Simulation summary

We ran PBE on GeO4Si (Cc) and found that its atomic volume is 16 Å³ per atom.
When GeN4Si2 (P2_1/m) is calculated with PET-MAD-S 1.6+D3(BJ) (machine-learned potential), the atomic volume is 11 Å³ per atom.
We ran PBE on Mg4O5Zn (Immm) and found that its atomic volume is 10 Å³ per atom.
We ran vdW-DF-C09 on Cu5Ni2 (C2/m) and found that its atomic volume is 11 Å³ per atom.
We ran MACE-MPA-0 (machine-learned potential) on ScInN2 (C2/m) and found that its atomic volume is 12 Å³ per atom.
We ran PBE on B4Fe4NiPdPt2 (Amm2) and found that its atomic volume is 10 Å³ per atom.
When 4H-Au (P6_3/mmc) is calculated with PBEsol, the atomic volume is 17 Å³ per atom. Experiment gives Au (Fm-3m) a volume of 16.96 Å³/atom (diffraction).
When spinel Al2CdO4 (Fd-3m) is calculated with LDA, the atomic volume is 10 Å³ per atom.
When R-phase BiFeO3 is calculated with PBE (remark: not the ground state), the atomic volume is 12 Å³ per atom. In experiments on BiFeO3 (R3c), the volume is 12.36 Å³/atom (296 K, diffraction).
When AlGa5NP5 (Cm) is calculated with SevenNet-l3i5 (machine-learned potential), the atomic volume is 19 Å³ per atom.
When CoPd3Ni2 (C2/m) is calculated with LDA, the atomic volume is 12 Å³ per atom.
We ran PET-OMat-S (machine-learned potential) on Co3Fe (Pm-3m) and found that its atomic volume is 11 Å³ per atom.